Simulation summary

According to r2SCAN, the lithium hafnium tantalum oxide Li$_2$HfTaO$_4$ [I$\bar{4}$m2] has a shear modulus of elasticity of 104 GPa and a Young modulus of 265 GPa.

At the HSE06 level, the Yb-Mg-Bi compound YbMg$_2$Bi$_2$ [P$\bar{3}$m1] shows a computed band gap of 0.81 eV. Measurements on it find a band gap of 0.3 eV (powder, thermal gap from Arrhenius fit of intrinsic resistivity).

At the HSE06 level, BF$_4$Li [I4$_1$/a] shows a computed direct band gap of 10.87 eV, a density of 2.10 g/cm^3 and an energy above the lowest-energy combination of other phases of 45 meV/atom. In experiments on BF4Li (orthorhombic), the density is 1.967 g/cm³.

At the r2SCAN level, Pt7AgB [F-43m] shows a total magnetic moment per atom of 0.00 μB per atom.